Simulation summary

According to DFT-PBEsol, AuTeI (P21/c, No. 14) has a volume of 33 Å³ per atom. When AuTeI (P21/c) is measured, the volume is 32.36 Å³/atom (diffraction). According to MS2, InTe (Fm-3m, No. 225) has a volume of 29 Å³ per atom. Experimentally, InTe (Fm-3m) has a volume of 29.22 Å³/atom (diffraction). According to vdW-DF3-opt2, layered perovskite Sr2RuO4 has a volume of 14 Å³ per atom. In experiments on Sr2RuO4 (I4/mmm), the volume is 13.64 Å³/atom (diffraction). According to LAK, Ag2MoI4O14 (C2/c, No. 15) has a volume of 15 Å³ per atom. In experiments on it, the volume is 14.80 Å³/atom (293 K, diffraction). According to vdW-DF-cx, L21 Ni2TaAl has a volume of 13 Å³ per atom. According to vdW-DF3-opt2, Ba6Al4(B6O13)(B6O14)(BO3)2 (P-1, No. 2) has a volume of 12 Å³ per atom. In the lab, it shows a volume of 12.44 Å³/atom (290 K, diffraction). At the MACE-MPA-0 (a learned potential that was trained on PBE), at its own relaxed structure and not DFT's level, ReSi (P213, No. 198) shows a volume of 14 Å³ per atom. In the lab, it shows a volume of 13.61 Å³/atom (diffraction). According to r²SCAN+D3, CsCl-type YCu has a volume of 20 Å³ per atom.